Calculations on interstitial copper (Cu$_{i}$) in copper titanium telluride (Cu$_{2}$TiTe$_{3}$) (C2/m) (under the most favorable growth conditions for the defect) with r²SCAN with HSE06 band edges yield a formation energy with Fermi level in mid gap of 0.59 eV.
With r²SCAN+rVV10, we obtain for the Mg$_{5}$TeSe$_{4}$(1110) surface (I-4m2) (terminated by Mg$_{5}$TeSe$_{4}$ over Mg$_{5}$TeSe$_{4}$) a calculated gap at face of 2.49 eV.
With r2SCAN, we obtain for a self-trapped hole in rhombohedral Al4C3 (R-3m) (remark: no self-trapped carrier was found) a trapping energy of 0.00 eV.
Calculations on a (110)-oriented surface of Nb$_{6}$RhPd intermetallic (Pm-3) (terminated by RhPd over 2 Nb and, on the other side, terminated by 2 Nb over 2 Nb and 2 Nb) with r2SCAN yield a mean surface energy of 2.68 J/m² and a mean tensile surface stress averaged over directions of 2.2 N/m.
With HSE06, we obtain for a germanium dopant on an antimony site (Ge$_{Sb}$) in CsSbF$_{6}$ (R-3) (remark: further charges may be stable) a transition level above valence band (+1/0) of 1.59 eV, a transition level below conduction band (+1/0) of 6.27 eV, a transition level above valence band (0/-1) of 2.67 eV and a transition level below conduction band (0/-1) of 5.18 eV.
With HSE06, we obtain for a (001)-oriented surface of barium chromium fluoride (BaCrF$_{5}$) (P2$_{1}$2$_{1}$2$_{1}$) (terminated by 2 F over BaF, from the bulk band edges) an electron affinity of 1.4 eV.
With r²SCAN+rVV10 with HSE06 band edges, we obtain for a tellurium-on-cadmium antisite (Te$_{Cd}$) in mercury cadmium telluride (HgCdTe$_{2}$) (P-4m2) (remark: further charges may be stable) a zero phonon line (electron capture at charge +1) of 0.42 eV, a relaxation energy (electron capture at charge +1) of 0.39 eV, a mean phonon energy (electron capture at charge +1) of 12 meV, a lower bound on the Huang Rhys factor (electron capture at charge +1) of 32.3 and a classical barrier to nonradiative capture (electron capture at charge +1) of 0.00 eV.
Calculations on a (100)-oriented surface of neodymium nitride (NdN) (Fm-3m) (terminated by NdN over NdN) with r2SCAN (remark: 4f levels left out) yield a tensile surface stress averaged over directions of 2.0 N/m.
Calculations on the orthorhombic SnSe(011) surface (Pnma) (terminated by Se over Sn, from the bulk band edges) with r²SCAN+rVV10 yield an ionization potential of 5.0 eV. As measured, SnSe (orthorhombic (GeS-type, Pnma)) has an ionisation energy of 4.92 eV ((100) face, XPS secondary cut-off).
Calculations on a gallium-on-calcium antisite (Ga$_{Ca}$) in calcium gallium nitride (Ca$_{3}$Ga$_{2}$N$_{4}$) (C2/c) (crystallographic site 4e, x/a = 0, y/b = 0.1, z/c = 0.25) with HSE06 yield a transition level above valence band (+1/0) of 2.15 eV, a transition level below conduction band (+1/0) of 1.03 eV, a transition level above valence band (0/-1) of 2.17 eV and a transition level below conduction band (0/-1) of 1.01 eV.
With r²SCAN with HSE06 band edges, we obtain for Cl on O's site in Li2Mg2P3O9N (P213) (site 12b at 0.01 0.89 0.21) an emission width at 300 K (hole capture at charge -1) of 0.88 eV.
With r²SCAN+rVV10, we obtain for a (100)-oriented surface of barium manganese palladium antimonide (Ba$_{2}$MnPd$_{3}$Sb$_{4}$) (P-4m2) (terminated by BaPd$_{2}$Sb$_{2}$ over BaMnPdSb$_{2}$) a work function of 3.9 eV.
Calculations on the (101) surface of AgPdGaO4 (Imma) (ending in half a plane of Ga over Ag, from the bulk band edges) with HSE06 yield an electron affinity of 4.2 eV.
Calculations on the monoclinic Ag$_{2}$CO$_{3}$(11-1) surface (terminated by Ag over 2 O, from the bulk band edges) with HSE06 yield an ionization potential of 5.9 eV.
With r2SCAN, we obtain for ScNiSr$_{2}$PO$_{3}$ (P4/nmm) a formation energy of -2.6 eV/atom.
With r²SCAN+rVV10, we obtain for a (10-11)-oriented surface of strontium hafnium antimonide (SrHfSb$_{2}$) (R-3m) (terminated by a half layer of Sr over Sb) a surface energy of 0.9 J/m2.